C22H18B2 (P21/c): calculated and measured properties

Volume. Calculations give 9.073 Å³/atom with r2SCAN+D4, 9.312 Å³/atom with HSE06+D3 and 9.015 Å³/atom with rVV10. In the lab it is 9.31 Å³/atom (108 K, diffraction).